{"formula": "V₂HgO₄", "sg": "I4₁/a", "xc": "PBE+U", "lattice parameter a [Å]": 6.367, "lattice parameter c [Å]": 8.810}
{"formula": "Ni₃CoGe₂Si₂", "sg": "P4mm", "xc": "PBEsol", "lattice parameter a [Å]": 4.487, "lattice parameter c [Å]": 4.761, "mass per unit volume [g/cm³]": 7.560, "average nearest-neighbour interatomic distance [Å]": 2.354, "minimum first-shell distance around Ni [Å]": 2.306, "longest Ni bond length in the first coordination shell [Å]": 2.719}
{"formula": "SnLi₃C₂", "sg": "Imm2", "xc": "PBE", "lattice parameter a [Å]": 4.204, "b-axis lattice constant [Å]": 5.717, "lattice parameter c [Å]": 17.37, "mass per unit volume [g/cm³]": 2.602, "average nearest-neighbour interatomic distance [Å]": 1.939, "minimum first-shell distance around Li [Å]": 2.088}
{"formula": "Pd₃Pt₄CoSi₈", "sg": "Pm", "xc": "r2SCAN", "lattice parameter a [Å]": 5.518, "b-axis lattice constant [Å]": 3.514, "lattice parameter c [Å]": 11.97, "mass per unit volume [g/cm³]": 9.893, "average nearest-neighbour interatomic distance [Å]": 2.382, "β (conventional cell) [deg]": 90.25}
{"formula": "Mo₂CrTlO₈", "sg": "P3̄m1", "xc": "PBE+U", "lattice parameter a [Å]": 5.735, "lattice parameter c [Å]": 7.629}
{"formula": "NaCuSn", "sg": "P63/mmc", "xc": "PBE", "lattice parameter a [Å]": 4.728, "lattice parameter c [Å]": 6.295, "mass per unit volume [g/cm³]": 5.595, "average nearest-neighbour interatomic distance [Å]": 2.869}
{"formula": "cubic perovskite BaGeO₃", "sg": "Pm3̄m", "xc": "r2SCAN", "lattice parameter a [Å]": 3.921, "mass per unit volume [g/cm³]": 7.108, "average nearest-neighbour interatomic distance [Å]": 2.123, "minimum first-shell distance around Ge [Å]": 1.960, "longest Ge bond length in the first coordination shell [Å]": 1.960, "lab value": "BaGeO3 (hexagonal): density 4.73 g/cm³"}
{"formula": "ordered W₀.₅Mo₀.₅", "sg": "Cmme", "xc": "PBE", "lattice parameter a [Å]": 3.169, "b-axis lattice constant [Å]": 4.489, "lattice parameter c [Å]": 8.980, "mass per unit volume [g/cm³]": 14.55, "average nearest-neighbour interatomic distance [Å]": 2.743, "minimum first-shell distance around Mo [Å]": 2.738}
{"formula": "ordered CrW₀.₅Mo₀.₅N₂", "sg": "P3m1", "case": "-3.6% isotropic strain within the (0001) plane", "xc": "PBEsol", "remark": "doubtful", "lattice parameter a [Å]": 2.673, "lattice parameter c [Å]": 21.98, "mass per unit volume [g/cm³]": 10.74, "average nearest-neighbour interatomic distance [Å]": 2.039, "minimum first-shell distance around Mo [Å]": 2.136, "longest Mo bond length in the first coordination shell [Å]": 2.186}
{"formula": "ZnSr₂S₃", "sg": "Pnma", "case": "+1.2% isotropic strain within the (001) plane", "xc": "PBE", "lattice parameter a [Å]": 8.638, "b-axis lattice constant [Å]": 4.143, "lattice parameter c [Å]": 16.36, "mass per unit volume [g/cm³]": 3.821, "average nearest-neighbour interatomic distance [Å]": 2.580, "minimum first-shell distance around S [Å]": 2.337, "lab value": "ZnSr2S3 (Pnma): a = 8.458, b = 4.069, c = 16.401 Å (powder, on the paper's own axes)"}
{"formula": "Cu₃Rh", "sg": "Cmme", "xc": "PBEsol", "lattice parameter a [Å]": 2.658, "b-axis lattice constant [Å]": 4.354, "lattice parameter c [Å]": 17.06, "mass per unit volume [g/cm³]": 9.878, "average nearest-neighbour interatomic distance [Å]": 2.480, "minimum first-shell distance around Cu [Å]": 2.455}
{"formula": "AgSbO₂", "sg": "P4mm", "xc": "PBE+D3(BJ)", "lattice parameter a [Å]": 3.810, "lattice parameter c [Å]": 4.057, "mass per unit volume [g/cm³]": 7.375, "average nearest-neighbour interatomic distance [Å]": 2.182}